Q: What does TPSS give for TiVGa5 (Pmc21) (-1% biaxial strain in the (010) plane)?
A: The electronic DOS in a window of about ±0.4 eV centered on the Fermi energy is 0.486 states/eV per atom.

Task: estimate the rev-vdW-DF2 result for B6N5P (No. 8) (+1.6% biaxial strain in the (001) plane, other dimensions held) (remark: doubtful).
Answer: electronic DOS in a window of about ±0.4 eV centered on the Fermi energy 0.082 states/eV per atom and strain energy Es 8.417 meV atom⁻¹

Q: What does DFT-PBE give for Ta3WC4 (No. 10)?
A: The electronic DOS in a window of about ±0.4 eV centered on the Fermi energy is 0.336 states/eV per atom and the energy relative to the C2/c ordering is 1.536 meV atom⁻¹.

Q: What does rev-vdW-DF2 give for InCuO (Pma2)?
A: The electronic DOS in a window of about ±0.4 eV centered on the Fermi energy is 0.174 states/eV per atom.

Q: What does DFT-PBEsol give for nisbite (NiSb2)?
A: The electronic DOS in a window of about ±0.4 eV centered on the Fermi energy is 0.438 states/eV per atom.

Q: What does optB88-vdW give for CsW3Cl9 (No. 147) (+0.8% biaxial strain in the (0001) plane) (remark: doubtful: the average over energy may be far from the value at the Fermi level itself, and can even change the other way)?
A: The electronic DOS in a window of about ±0.4 eV centered on the Fermi energy is 0.394 states/eV per atom.

Task: estimate the vdW-DF-C09 result for YPd3N2I2 (No. 9).
Answer: electronic DOS in a window of about ±0.4 eV centered on the Fermi energy 0.411 states/eV per atom

Q: What does DFT-PBEsol give for Pt4Bi7Sb (R3)?
A: The electronic DOS in a window of about ±0.4 eV centered on the Fermi energy is 0.346 states/eV per atom.

Task: estimate the DFT (LDA) result for TiMo3Se3Te5 (No. 156) (+3% biaxial strain in the (0001) plane).
Answer: electronic DOS in a window of about ±0.4 eV centered on the Fermi energy 0.268 states/eV per atom

Task: estimate the DFT-PBEsol result for WVO4 (No. 7) (remark: doubtful: the average over energy may be far from the value at the Fermi level itself, and can even change the other way).
Answer: electronic DOS in a window of about ±0.4 eV centered on the Fermi energy 0.432 states/eV per atom

Task: estimate the DFT-PBE result for TaNbC2 (No. 187).
Answer: electronic DOS in a window of about ±0.4 eV centered on the Fermi energy 0.438 states/eV per atom

Q: What does DFT-r2SCAN give for CoNiSi4 (No. 12) (-1.6% biaxial strain in the (001) plane)?
A: The electronic DOS in a window of about ±0.4 eV centered on the Fermi energy is 0.161 states/eV per atom.

Q: What does AM05 give for Zr3Mn3Bi2 (No. 155) (spins alternating (0001) planes)?
A: The electronic DOS in a window of about ±0.4 eV centered on the Fermi energy is 1.069 states/eV per atom and the largest atomic spin magnetic moment is 2.804 μ_B.

Q: What does DFT (LDA) give for Mo3VS7Se (No. 156) (-1% biaxial strain in the (0001) plane)?
A: The electronic DOS in a window of about ±0.4 eV centered on the Fermi energy is 0.226 states/eV per atom and the largest atomic spin magnetic moment is 0.003 μ_B.

Q: What does DFT-PBEsol give for CaFe2S4 (I41/amd) (remark: doubtful: the average over energy may be far from the value at the Fermi level itself, and can even change the other way)?
A: The electronic DOS in a window of about ±0.4 eV centered on the Fermi energy is 0.777 states/eV per atom.

Q: What does DFT-r2SCAN give for HfMoC (Pnma)?
A: The electronic DOS in a window of about ±0.4 eV centered on the Fermi energy is 0.494 states/eV per atom.

Q: What does DFT-PBE give for HfNbP2 (No. 187)?
A: The electronic DOS in a window of about ±0.4 eV centered on the Fermi energy is 0.430 states/eV per atom.

Q: What does vdW-DF-cx give for Li2CuMn3O8 (No. 160)?
A: The electronic DOS in a window of about ±0.4 eV centered on the Fermi energy is 0.264 states/eV per atom, the electron spin polarization in an energy window around EF is 80.84 % and the largest atomic spin magnetic moment is 2.594 μ_B.

Task: estimate the optB88-vdW result for Ta2NbC3 (No. 187) (-1% uniaxial strain along [0001]).
Answer: electronic DOS in a window of about ±0.4 eV centered on the Fermi energy 0.435 states/eV per atom

Q: What does optB88-vdW give for HfZr4TiN6 (No. 8) (-2.4% biaxial strain in the (100) plane)?
A: The electronic DOS in a window of about ±0.4 eV centered on the Fermi energy is 0.303 states/eV per atom.

Q: What does DFT-PBE give for PdNiSi2 (No. 25)?
A: The electronic DOS in a window of about ±0.4 eV centered on the Fermi energy is 0.280 states/eV per atom.

Q: What does DFT-r2SCAN give for CoPtCu (P3m1) (remark: not the ground state)?
A: The electronic DOS in a window of about ±0.4 eV centered on the Fermi energy is 0.725 states/eV per atom and the largest atomic spin magnetic moment is 2.089 μ_B.

Q: What does DFT-r2SCAN give for VCo2NiSi2 (No. 31) (at 6 GPa)?
A: The electronic DOS in a window of about ±0.4 eV centered on the Fermi energy is 0.890 states/eV per atom.

Task: estimate the DFT-r2SCAN result for GdS (Fm-3m) (+3% biaxial strain in the (11-20) plane) (remark: doubtful).
Answer: electronic DOS in a window of about ±0.4 eV centered on the Fermi energy 0.490 states/eV per atom

Task: estimate the DFT-r2SCAN result for Pb3Au2O5F2 (No. 139).
Answer: electronic DOS in a window of about ±0.4 eV centered on the Fermi energy 0.133 states/eV per atom

Q: What does vdW-DF2 give for W3SnSe5Te3 (No. 6)?
A: The electronic DOS in a window of about ±0.4 eV centered on the Fermi energy is 0.279 states/eV per atom.

When MnGa4 (Im-3m) is measured, the ordered moment is 0.8 μB (for Mn, at 1.5 K, by neutron powder diffraction, on a polycrystal).
Q: What does DFT-r2SCAN give for MnGa4 (Im-3m) (+3.6% biaxial strain in the (001) plane)?
A: The electronic DOS in a window of about ±0.4 eV centered on the Fermi energy is 0.254 states/eV per atom and the largest atomic spin magnetic moment is 2.020 μ_B.

Task: estimate the DFT (LDA) result for HfNbSiGeO8 (No. 119).
Answer: electronic DOS in a window of about ±0.4 eV centered on the Fermi energy 0.306 states/eV per atom

Task: estimate the MS2 result for AlW3 (No. 166).
Answer: electronic DOS in a window of about ±0.4 eV centered on the Fermi energy 0.543 states/eV per atom

Q: What does DFT-r2SCAN give for Co3PtSiGe (No. 6)?
A: The electronic DOS in a window of about ±0.4 eV centered on the Fermi energy is 0.537 states/eV per atom, the electron spin polarization in an energy window around EF is -35.48 % and the largest atomic spin magnetic moment is 1.407 μ_B.

Task: estimate the DFT-r2SCAN result for PbRuSe4 (No. 65).
Answer: electronic DOS in a window of about ±0.4 eV centered on the Fermi energy 0.902 states/eV per atom and largest atomic spin magnetic moment 1.154 μ_B

Q: What does DFT-PBEsol give for Sn2SiGeSe8 (No. 47)?
A: The electronic DOS in a window of about ±0.4 eV centered on the Fermi energy is 0.429 states/eV per atom.